Calculated properties

tetragonal VW2Ge3Si3(110) slab (I4mm, #107), 4.6 Å film by r2SCAN meta-GGA => vacuum work function 4.54 eV
delafossite PdCoO2(11-20) slab, 8.4 Å film by DFT (PBEsol) => vacuum work function 4.57 eV [observed: PdCoO2 (R-3m): work function 7.8 eV (single crystal, (0001) face, scanning tunnelling microscopy)]
hexagonal Ag5Al(10-10) slab (P-62m, #189), 8.6 Å film by r²SCAN-L => vacuum work function 4.19 eV
hexagonal Hf2AlB6(10-10) slab (P6/mmm, #191), 18.5 Å film by mBEEF => vacuum work function 4.46 eV
rhombohedral CaMgSc2Zn4(10-10) slab (R-3m, #166), 4.1 Å film by r2SCAN meta-GGA => vacuum work function 3.24 eV
KRh2P2 (I4/mmm), (100) surface, 5.8 Å film by HSE06 hybrid DFT => vacuum work function 4.12 eV
rhombohedral MgLaSc2Pd4(11-20) slab (R-3m, #166), 6.8 Å film by DFT (PBEsol) => vacuum work function 3.58 eV
Mg2Y3In (P-3m1), (11-20) surface, 10.6 Å film by DFT (PBEsol) => vacuum work function 3.71 eV